Formula  Symmetry  Case  experiment  Theory  Remark  Calculated bandgap energy [eV]
VAl  #187  +4.5% (0001) biaxial strain  -  WC  -  0.00
orthorhombic tridymite (silicon(IV) oxide)  #20  +2% biaxial (001) strain at constant perpendicular cell length  unstrained SiO2 (hexagonal, P3121): band gap 8.9 eV (direct)  PBEsol  -  5.39
Na2NiO2  #139  -  -  PBE  doubtful  0.93
cubic calcium zirconium trioxide  #221  -  -  LDA  -  3.14
Rb4PBr  P-6m2  on the lattice of Rb4PCl  -  PBEsol  doubtful: the gap is so narrow that the bands may be crossed or inverted  0.08
NiAgIn4  #97  +0.5% (001) biaxial strain  -  RPBE  -  0.00
B4As3Sb  #8  -2% (001) biaxial strain  -  HSE06@PBE  -  1.21
zinc-blende CuCl  F-43m  +1.5% uniaxial strain along [110]  unstrained CuCl (F-43m): band gap 3.4 eV (direct)  GW (G0W0 from PBE)  -  1.43
SiC3  #115  +3% (001) biaxial strain  -  HSE06  -  2.64
YSc4GaN6  #8  -  -  HSE03  -  1.13
ordered AlP0.5As0.5  #156  +2% (0001) biaxial strain  -  GLLB-SC  -  2.94
berlinite aluminum orthophosphate  #154  5 GPa  AlPO4 (phase not stated) at ambient pressure: optical gap 8.1 eV  HSE06  -  7.75
Pb2HfTiO6  P4mm  +1.5% biaxial strain in the (100) plane, other dimensions held  -  PBE  -  2.39
BaAlSiH  P3m1  -2.4% biaxial strain in the (0001) plane, other dimensions held  -  GW (G0W0 from LDA)  doubtful: the step to a band edge, which was taken from another method's bands, may not hold here  1.12
GeIn2S2Te2  #44  lattice fixed to that of GeSb2S2Te2  -  r2SCAN  -  0.00
cinnabar-type mercury(II) telluride  -  2 GPa  HgTe (phase not stated) at ambient pressure: band gap 0.0 eV (zero-gap material)  PBE0@PBE  -  1.39
ordered CdS0.5Se0.25Te0.25  #160  -2% (0001) biaxial strain  -  PW91  -  0.00
ordered In0.5Al0.5N  #8  uniaxially strained by +3.6% along [010], zero transverse strain  In0.5Al0.5N (alloy, wurtzite, P63mc): optical gap 2.56 eV (film, sputtered on sapphire, degenerate n-type 10^20-10^21 cm-3, Burstein-Moss shifted)  LAK  -  1.79
Cd2ZnSeTe2  Imm2  +3% biaxial strain in the (100) plane, other dimensions held  -  PBE  -  0.21
SrAgAs  #194  -  -  LDA  -  0.00
AuInI4  C2/m  at 3 GPa  -  HSE06+D3(BJ)  -  0.63
Sn2Ge3Si3  Pm  -  -  HSE06  doubtful: the step to a band edge, which was taken from another method's bands, may not hold here  0.45
Au2ZnSiS4  #121  -  -  HSE06@PBE  -  1.29
tetragonal strontium titanium oxide  -  -  band gap 3.22 eV (perovskite, single crystal, 8 K, photoluminescence)  PBEsol  -  2.04
Mg3Zn3S5Se  #156  -  -  r2SCAN  -  2.46
Zr3Sc  #221  applied [110]–[001] shear of +2.25%  -  LDA  -  0.00
TiSi2O6  #21  -  -  HSEsol  -  5.93
TaNbN2  C2/m  at 1.5 GPa  -  rSCAN  -  0.00
ordered In0.25Ga0.25Al0.5P  #160  -  -  vdW-DF2  -  1.36
cubic rubidium trifluorozincate  -  -1% (110) biaxial strain  -  HSE06@PBE  -  6.35
ordered Sn0.5Ge0.5N  #46  applied [001]–[100] shear of +3.6%  -  HSE06@PBE  -  1.12
HfSn3O8  #115  -  -  r2SCAN  -  1.93